{"formula": "tetragonal TiAlCu₂", "sg": "P4mm, #99", "xc": "optB88-vdW", "volume [Å³ per atom]": 14, "experimental value": "TiAlCu2 (Fm-3m): volume = 13.66 Å³/atom (diffraction)"}